Calculated properties

CaZnOTe [P63mc] by SevenNet-0+D3(BJ) (machine-learned potential) -> formation energy from the elements -1.64 eV per atom
Cd3Hg3Se2Te4 [Cm, no. 8] by PET-MAD-S 1.6 (machine-learned potential) -> shear modulus (VRH average) 12.79 GPa, VRH Young's modulus 34.73 GPa, Poisson's ratio (Hill) 0.357, polycrystalline longitudinal sound velocity 2.935 km/s, S-wave velocity of the polycrystalline material 1.383 km/s, θ_D^el 144.1 K
Ti2PtNiSi2 (titanium platinum nickel silicide) [Pmn21, no. 31] by DFT (PBEsol) -> shear modulus (VRH average) 107.6 GPa, VRH Young's modulus 272.9 GPa, Poisson's ratio (Hill) 0.268, polycrystalline longitudinal sound velocity 6.442 km/s, S-wave velocity of the polycrystalline material 3.626 km/s, θ_D^el 501.7 K
LiH (lithium hydride) [R3m, no. 160], -4.5% biaxial strain in the (0001) plane by BEEF-vdW -> mean atomic volume 7.4 Å^3/atom; vs measured: unstrained LiH (Fm-3m): volume 8.45 Å³/atom (diffraction)
Ba-Ca-Cu-Zn compound BaCaCu2Zn2 [P-3m1, no. 164], on the lattice of BaCaAg2Zn2 by r2SCAN+SOC -> calculated band gap E_g 0.00 eV
Nb2Ta4Mo3 [P-3m1] by DFT (PBEsol) -> bulk modulus K 225 GPa
SrAl4O7 (strontium aluminum oxide) [C2/c, no. 15] by DFT (PBEsol) (remark: without LO-TO splitting) -> highest optical phonon frequency at Γ 936 1/cm
Cu2Al2S3Te [C2, no. 5], +1.5% biaxial strain in the (100) plane by DSH -> calculated band gap E_g 2.88 eV
Cd2HgZnS4 (cadmium mercury zinc sulfide) [P3m1, no. 156] by HISS -> calculated smallest direct gap 2.099 eV, harmonic average of the effective mass of holes over crystal directions 0.418 m0
RbMgTlF4 (rubidium magnesium thallium fluoride) [I4mm, no. 107], +2.4% biaxial strain in the (001) plane by DFT (PBEsol) -> static dielectric constant ε_0 18.2
TiSi4C5 [I-4m2, no. 119] by DFT (r2SCAN) -> bulk modulus K 212 GPa
Cd3Sn3Bi2AsSb3 [Cm] by DFT (PBEsol) -> formation energy from the elements 0.07 eV per atom